First-principles data

- ordered Sr₀.₂₅Ca₀.₇₅S [P4/mmm], +1.5% [110] uniaxial strain: vdW-DF2 (remark: without LO-TO splitting) ω_max(Γ) 280 cm⁻¹
- ordered Cd₀.₅Zn₀.₅Se₀.₇₅Te₀.₂₅ [C2]: DFT-PBEsol formation energy -0.55 eV/atom
- Sr2AlAsO6 [Fm-3m], -1% uniaxial strain along [111]: HSE03 calculated minimum vertical band gap 3.055 eV
- Nb₂Co [I4/mcm]: DFT-PBEsol mean atomic volume 15.1 A^3/atom
- LaZrB₄ [P6/mmm]: PET-OMAD-S (machine-learned potential) GH 263.7 GPa, modulus of elasticity (Hill average) 563.7 GPa, stiffness matrix element C11 625.3 GPa, stiffness matrix element C12 149.3 GPa, stiffness matrix element C13 -38.49 GPa, stiffness matrix element C33 589.9 GPa
- alpha-SrSiO₃ [C2/c], -0.8% isotropic strain within the (100) plane: DFT-PBEsol mean atomic volume 14.6 A^3/atom [lab value: unstrained SrSiO3 (C2/c): volume = 14.87 Å³/atom (293 K, diffraction)]
- Cu₂C [Fm3̄m]: hybrid DFT (HSE06) (remark: without LO-TO splitting) ω_max(Γ) 345 cm⁻¹
- V₂NbC₂ [C2/c]: PET-OMat-S (machine-learned potential) formation energy -0.50 eV/atom
- K2YInO4 [P2/m]: SevenNet-0 (machine-learned potential) bulk modulus B 83 GPa
- Y₂SiGeO₇ [P2₁/m]: r2SCAN+D3(BJ)-ATM static dielectric constant κ 9.5
- Pd₃Pt₅In₄ [P1̄]: r2SCAN+SOC mean density of states in a window of roughly ±0.4 eV centred on EF 0.334 states/eV per atom
- Sc2SiS [R-3m]: DFT-PBEsol stiffness matrix element C13 70.13 GPa, stiffness matrix element C33 153.3 GPa, stiffness matrix element C44 80.54 GPa, Hill-averaged Poisson ratio 0.317, polycrystalline P-wave velocity 6.443 km/s, transverse elastic wave velocity in the polycrystal 3.335 km/s
- CaHgF₄ [P4/mmm]: DFT-PBEsol electron band mass 0.48 m_0
- BePbZn2S4 [I-42m], on the lattice of BeHgZn2S4: hybrid DFT (HSE06) lowest zone-center optical phonon frequency (negative if imaginary) 24.39 cm⁻¹
- Zn₂AsN₃ [Cmc2₁]: r2SCAN+D3(BJ) calculated minimum vertical band gap 2.132 eV
- Hf₂ZrMoSe₈ [C2/m]: r2SCAN+rVV10 (remark: not the ground state) lowest zone-center optical phonon frequency (negative if imaginary) 56.87 cm⁻¹